compound	space group	system	functional	remark	calculated band gap [eV]	experimental value
ordered Hf0.5Ti0.5GeO4	I-4	(001) plane strained biaxially by +0.8%	WC	-	2.6	-
LiTaO3	Pnma	at 3 GPa	TASK	-	3.9	LiTaO3 (R3c) at ambient pressure: band gap 4.7 eV
Ag2ZnSiSSe3	Cm	(001) plane strained biaxially by +1.2%	B3LYP	-	2.2	-
La3Ni2S6	I4/mmm	-	HSEsol	-	0.0	-
Ge2Te	Cmcm	with the lattice vectors of Si2Te	HSE	-	0.0	-
Ca2Al2Se3Te2	P-3m1	-	LDA (VWN)	-	1.6	-
B2SbAs	P3m1	-	evGW0@PBEsol	-	1.0	-
SbB3N4	Amm2	-	HSE	-	0.0	-
PbCd3SeTe3	Pmm2	biaxially strained by +1% in the (001) plane, cell otherwise fixed	HSE	-	1.7	-
Ca2B2SiO7	P-421m	+1% uniaxial strain along [100]	r²SCAN	-	6.5	-
ordered RuGe0.5Si0.5	P21	(010) plane strained biaxially by -1.2%	r²SCAN	doubtful: the gap is so narrow that the bands may be crossed or inverted	0.1	unstrained RuGe0.5Si0.5 (alloy, P213): band gap 0.2 eV (electrical transport)
MoCl6	P-31m	at 0.5 GPa	evGW0@r2SCAN	-	2.7	-